* HgCdSeTe (space group Pmm2): PET-OMAD-S (machine-learned potential) lowest optical phonon frequency at Γ (imaginary shown as negative) 20.02 1/cm
* SrMg2As2 (space group P-3m1), on the lattice of CaMg2As2: DFT-LDA calculated E_g^dir 1.883 eV
* Ba₂MoWO₈ (space group I4̄): DFT-LDA mixing enthalpy with respect to I41/a BaMoO₄ and I41/a BaWO₄ 0.123 meV per atom
* CrB-type CaSi: revTPSS atomic volume 24 Å³ per atom; vs experiment: volume = 24.22 Å³/atom (diffraction)
* InN, ε_biax = -3% in the (0001) plane: PET-MAD-S 1.6 (machine-learned potential) strain energy per atom 23.87 meV per atom, average in-plane normal stress (+ tensile, − compressive) -8.461 GPa
* Cu2O (space group Pn-3m), at 15 GPa: GGA-PBEsol cell length a 4.103 Å, density 6.880 g/cm^3, mean NN distance 1.777 Å, minimum first-shell coordination distance d_min of O 1.777 Å, maximum first-shell bond length around oxygen 1.777 Å, volume change -8.858 %; vs experiment: Cu2O (Pn-3m) at ambient pressure: a = 4.27 Å; Cu2O (cuprite, Pn-3m) at ambient pressure: density = 5.975 g/cm³
* LiF: GGA-PBE bulk modulus K 70 GPa; vs experiment: bulk modulus = 65 GPa (isothermal, static compression)
* TaMo₂N₃ (space group P6̄2m): WC atomic volume 10 Å³ per atom
* B₂PSb (space group P4̄m2), pressurized to 8 GPa: DFT-LDA atomic volume 13 Å³ per atom
* CsO (space group P6₃/mmc): rev-vdW-DF2 atomic volume 25 Å³ per atom; vs experiment: CsO (Immm): volume = 26.11 Å³/atom (diffraction)
* zinc-blende CdS (space group F-43m), at 0.5 GPa: rSCAN atomic volume 25 Å³ per atom; vs experiment: CdS (F-43m) at ambient pressure: volume = 24.81 Å³/atom (diffraction)
* CsCl-type YCu: r²SCAN atomic volume 21 Å³ per atom